Simulation summary

At the HSE06 hybrid DFT level, Sr2Ag2Pd2ZnGe3 (P2) (2 + 2 superlattice) shows a heat of formation of -0.51 eV atom⁻¹. According to DFT (PBEsol), CoNiPt4 (P4/nmm) (2 + 2 superlattice) has a heat of formation of -0.08 eV atom⁻¹. At the r²SCAN-L level, CdHgSn2Se2 (Pccm) (1 + 1 superlattice) (remark: doubtful) shows a 589 nm refractive index of 4.004. According to HSE06 hybrid DFT, zircon DyO4V (remark: doubtful) has a computed band gap Eg of 3.92 eV. When DyO4V (I41/amd) is measured, the band gap is 3.65 eV (powder, diffuse reflectance). At the MACE-MPA-0 (machine-learned potential) level, Sc4Au2ZnAl (R-3m) shows a mean atomic volume of 19.5 A^3/atom. At the MACE-MPA-0 (machine-learned potential) level, Co2HfSiGe (I4mm) (1 + 1 superlattice) shows a B0 of 165 GPa. At the r²SCAN+D3(BJ) level, a sheet of PbSeTeZn (two layers, turned 180°, Se over Te) shows an interlayer binding energy of the bilayer of 0.160 J m-2. At the WC level, Mn2Fe4SnSi (P4/mmm) (1 + 1 superlattice) shows a near-Fermi-level density of states (DOS, window half-width ≈ 0.4 eV) of 0.893 states/eV per atom, a largest on-site spin moment of 2.777 μ_B, a magnetocrystalline anisotropy per atom (positive favours an easy axis over an easy plane) of -0.041 meV atom⁻¹, a volumetric magnetocrystalline anisotropy Kmc (positive for easy axis, negative for easy plane) of -0.567 MJ/m³ and an orbital moment m_orb of the most strongly magnetic element of 0.019 μ_B. According to r2SCAN meta-GGA, Ag2V (C2/m) has a mean atomic volume of 16.5 A^3/atom. At the DFT (PBEsol) level, W (Im-3m) shows a computed band gap Eg of 0.00 eV. As measured, W (Im-3m) has a band gap of 0 eV (a metal, no gap). At the MS-B86bl level, Cl2I2Ti (Cmmm) (remark: doubtful: it includes the strain energy of another functional's geometry) shows a heat of formation of -1.03 eV atom⁻¹. According to SevenNet-l3i5 (machine-learned potential), CoNiSi3V (R3m) has an elastic stiffness c44 of 41.41 GPa, a maximum zone-centre vibrational frequency of the computational cell of 378.3 1/cm, a Poisson's ratio (Voigt–Reuss–Hill average) of 0.419, a polycrystalline longitudinal sound velocity of 6.923 km/s, a polycrystalline transverse sound velocity of 2.584 km/s and a θD^el of 367.5 K.